DFT results

| crystal | space group | system | measured | method | remark | result |
|---|---|---|---|---|---|---|
| tetragonal Pb2SeS | P4/mmm, #123 | 1 + 1 superlattice | - | PBE | - | density 7.622 g/cm³; mean distance to the nearest neighbour 3.057 Å; lattice constant a 4.327 Å; lattice constant c 6.114 Å; mean distance from S to its 6 nearest neighbours 3.059 Å; mean distance from Se to its 6 nearest neighbours 3.059 Å |
| ZrCl4 | P2/c | - | density 2.803 g/cm³ (monoclinic, 288 K), a = 6.361, b = 7.407, c = 6.256 Å (X-ray diffraction, on the paper's own axes) | PBE+D3(BJ) | - | density 2.841 g/cm³; mean distance to the nearest neighbour 2.392 Å; lattice constant a 6.297 Å; lattice constant b 7.373 Å; lattice constant c 6.194 Å; β of the conventional cell 108.7 ° |
| orthorhombic MoWGe2Si2 | Cmm2, #35 | 2 + 2 superlattice | - | r²SCAN | - | density 9.357 g/cm³; mean distance to the nearest neighbour 2.619 Å; lattice constant a 4.624 Å; lattice constant b 7.996 Å; lattice constant c 9.239 Å; mean distance from W to its 10 nearest neighbours 2.663 Å |
| Ga2ScAlAs4 | Pc | 2 + 2 superlattice | - | PBE | - | density 4.215 g/cm³; mean distance to the nearest neighbour 2.507 Å; lattice constant a 7.194 Å; lattice constant b 8.327 Å; lattice constant c 7.129 Å; β of the conventional cell 109.5 ° |
| Co2AgPd | P-6m2 | 2 + 2 superlattice | - | PBE | - | density 9.871 g/cm³; mean distance to the nearest neighbour 2.654 Å; lattice constant a 2.706 Å; lattice constant c 17.63 Å; mean distance from Ag to its 12 nearest neighbours 2.740 Å; mean distance from Pd to its 12 nearest neighbours 2.667 Å |
| monoclinic SrMgZnN2 | P2/m, #10 | 1 + 1 superlattice | - | PBE | - | density 4.807 g/cm³; mean distance to the nearest neighbour 2.244 Å; lattice constant a 6.208 Å; lattice constant b 3.596 Å; lattice constant c 6.354 Å; β of the conventional cell 90.16 ° |
| Mo6SiGe | Pm-3 | 1 + 1 superlattice | - | LDA | - | density 9.766 g/cm³; mean distance to the nearest neighbour 2.492 Å; lattice constant a 4.863 Å; mean distance from Ge to its 12 nearest neighbours 2.722 Å; mean distance from Si to its 12 nearest neighbours 2.715 Å |
| orthorhombic In2Al2As2BiSb | Pmm2, #25 | 1 + 1 superlattice | - | PBEsol | - | density 5.465 g/cm³; mean distance to the nearest neighbour 2.595 Å; lattice constant a 4.376 Å; lattice constant b 8.632 Å; lattice constant c 6.148 Å; mean distance from Sb to its 4 nearest neighbours 2.713 Å |
| tetragonal CoRh | P4/mmm, #123 | 1 + 1 superlattice | - | PBE | - | density 10.63 g/cm³; mean distance to the nearest neighbour 2.599 Å; lattice constant a 2.646 Å; lattice constant c 3.609 Å; mean distance from Co to its 12 nearest neighbours 2.615 Å; mean distance from Rh to its 12 nearest neighbours 2.615 Å |
| HfCoNi | Imma | 1 + 1 superlattice | - | PBE | - | density 12.01 g/cm³; mean distance to the nearest neighbour 2.568 Å; lattice constant a 4.837 Å; lattice constant b 4.893 Å; lattice constant c 6.920 Å; mean distance from Ni to its 6 nearest neighbours 2.432 Å |
| SnSiGe | Pmna | 2 + 2 superlattice | - | PBE | - | density 4.628 g/cm³; mean distance to the nearest neighbour 2.508 Å; lattice constant a 12.66 Å; lattice constant b 8.327 Å; lattice constant c 5.974 Å; mean distance from Si to its 4 nearest neighbours 2.481 Å |
| tetragonal MoO3 | P4/nmm, #129 | - | MoO3 (Pnma): density 4.7 g/cm³ (given as relative density) | PBEsol | - | density 4.271 g/cm³; mean distance to the nearest neighbour 1.800 Å; lattice constant a 5.260 Å; lattice constant c 4.045 Å; mean distance from Mo to its 6 nearest neighbours 1.933 Å |
| orthorhombic InGaAsP | Pmm2, #25 | - | - | PBEsol | - | density 5.034 g/cm³; mean distance to the nearest neighbour 2.450 Å; lattice constant a 4.052 Å; lattice constant b 4.080 Å; lattice constant c 5.796 Å; mean distance from Ga to its 4 nearest neighbours 2.430 Å |
| monoclinic Sn2Ge2Se2TeS | Pm, #6 | 2 + 2 superlattice | - | r²SCAN+rVV10 | - | density 5.569 g/cm³; mean distance to the nearest neighbour 2.633 Å; lattice constant a 4.662 Å; lattice constant b 3.996 Å; lattice constant c 22.42 Å; β of the conventional cell 90.17 ° |
| orthorhombic PdAuBi8 | C222, #21 | - | - | r²SCAN | - | density 11.21 g/cm³; mean distance to the nearest neighbour 2.928 Å; lattice constant a 6.668 Å; lattice constant b 12.86 Å; lattice constant c 6.824 Å; mean distance from Bi to its 4 nearest neighbours 3.136 Å |
| Li2AgSb | F-43m | - | a = 6.583 Å (diffraction) | r²SCAN | - | density 5.586 g/cm³; mean distance to the nearest neighbour 2.865 Å; lattice constant a 6.615 Å; mean distance from Sb to its 8 nearest neighbours 2.865 Å |
| monoclinic In2Al2P2BiSb | Pm, #6 | 1 + 1 superlattice | - | PBE | - | density 4.910 g/cm³; mean distance to the nearest neighbour 2.599 Å; lattice constant a 7.224 Å; lattice constant b 4.267 Å; lattice constant c 7.421 Å; β of the conventional cell 90.03 ° |
| tetragonal Cs2SnGeBr6 | P4/mmm, #123 | 2 + 2 superlattice | - | r²SCAN | doubtful: differences from other cells or methods may come from unequal k-meshes, smearings or other settings | density 4.183 g/cm³; mean distance to the nearest neighbour 3.053 Å; lattice constant a 5.714 Å; lattice constant c 22.77 Å; mean distance from Sn to its 6 nearest neighbours 2.887 Å; mean distance from Ge to its 6 nearest neighbours 2.821 Å |
| orthorhombic HfSnGeSiO8 | Cmmm, #65 | 2 + 2 superlattice | - | r²SCAN | - | density 7.005 g/cm³; mean distance to the nearest neighbour 1.863 Å; lattice constant a 6.377 Å; lattice constant b 6.515 Å; lattice constant c 12.00 Å; mean distance from Sn to its 6 nearest neighbours 2.048 Å |
| trigonal MoWN2 | P3m1, #156 | 2 + 2 superlattice | - | PBE | - | density 12.55 g/cm³; mean distance to the nearest neighbour 2.162 Å; lattice constant a 2.859 Å; lattice constant c 11.51 Å; mean distance from Mo to its 6 nearest neighbours 2.195 Å; mean distance from W to its 6 nearest neighbours 2.185 Å |
| monoclinic Cs4LiAgBi2 | C2/m, #12 | 1 + 1 superlattice | - | PBE | - | density 4.775 g/cm³; mean distance to the nearest neighbour 3.404 Å; lattice constant a 8.946 Å; lattice constant b 11.94 Å; lattice constant c 6.933 Å; β of the conventional cell 90.10 ° |
| tetragonal CdZnSeS | P-4m2, #115 | 4 + 4 superlattice | - | PBE | - | density 4.861 g/cm³; mean distance to the nearest neighbour 2.478 Å; lattice constant a 4.099 Å; lattice constant c 23.49 Å; mean distance from Se to its 4 nearest neighbours 2.569 Å; mean distance from S to its 4 nearest neighbours 2.480 Å |
| orthorhombic Ta3AsP2 | Imm2, #44 | - | - | PBE | - | density 11.43 g/cm³; mean distance to the nearest neighbour 2.542 Å; lattice constant a 3.389 Å; lattice constant b 10.11 Å; lattice constant c 11.54 Å; mean distance from Ta to its 6 nearest neighbours 2.570 Å |
| trigonal Mn2SbAs | P-3m1, #164 | 2 + 2 superlattice | - | PBEsol | - | density 7.633 g/cm³; mean distance to the nearest neighbour 2.539 Å; lattice constant a 3.735 Å; lattice constant c 11.04 Å; mean distance from Sb to its 6 nearest neighbours 2.617 Å; mean distance from As to its 6 nearest neighbours 2.507 Å |
| tetragonal BaSrCuO2Te | P4mm, #99 | 1 + 1 superlattice | - | PBE | - | density 5.783 g/cm³; mean distance to the nearest neighbour 2.503 Å; lattice constant a 4.088 Å; lattice constant c 7.697 Å; mean distance from Ba to its 4 nearest neighbours 2.764 Å; mean distance from Sr to its 4 nearest neighbours 2.590 Å |
| trigonal ZrTiSe4 | P-3m1, #164 | 1 + 1 superlattice | - | PBE+D3(BJ) | - | density 5.663 g/cm³; mean distance to the nearest neighbour 2.615 Å; lattice constant a 3.612 Å; lattice constant c 11.81 Å; mean distance from Ti to its 6 nearest neighbours 2.569 Å; mean distance from Zr to its 6 nearest neighbours 2.661 Å |
| monoclinic NbSSe | Cm, #8 | - | - | PBE+D3(BJ) | - | density 5.707 g/cm³; mean distance to the nearest neighbour 2.498 Å; lattice constant a 12.24 Å; lattice constant b 3.366 Å; lattice constant c 5.839 Å; β of the conventional cell 99.31 ° |
| tetragonal In4AsPSb2 | P-42m, #111 | 1 + 1 superlattice | - | PBEsol | - | density 5.488 g/cm³; mean distance to the nearest neighbour 2.655 Å; lattice constant a 6.247 Å; lattice constant c 6.271 Å; mean distance from As to its 4 nearest neighbours 2.668 Å; mean distance from P to its 4 nearest neighbours 2.600 Å |
| BaSrPt2AsP | P-3m1 | 2 + 2 superlattice | - | PBEsol | - | density 8.497 g/cm³; mean distance to the nearest neighbour 2.720 Å; lattice constant a 4.187 Å; lattice constant c 18.57 Å; mean distance from As to its 3 nearest neighbours 2.418 Å; mean distance from P to its 3 nearest neighbours 2.417 Å |
| trigonal Ge2S3Se | P3m1, #156 | - | - | PBE+D3(BJ) | - | density 4.425 g/cm³; mean distance to the nearest neighbour 2.446 Å; lattice constant a 3.456 Å; lattice constant c 11.62 Å; mean distance from Ge to its 6 nearest neighbours 2.455 Å |
| orthorhombic Nb2AsP | Pmm2, #25 | 1 + 1 superlattice | - | PBEsol | - | density 7.411 g/cm³; mean distance to the nearest neighbour 2.548 Å; lattice constant a 3.373 Å; lattice constant b 3.377 Å; lattice constant c 11.47 Å; mean distance from P to its 6 nearest neighbours 2.539 Å |
| orthorhombic Cu2CoSn | Cmcm, #63 | - | - | PBE | - | density 9.165 g/cm³; mean distance to the nearest neighbour 2.568 Å; lattice constant a 5.328 Å; lattice constant b 9.586 Å; lattice constant c 4.324 Å; mean distance from Co to its 12 nearest neighbours 2.686 Å |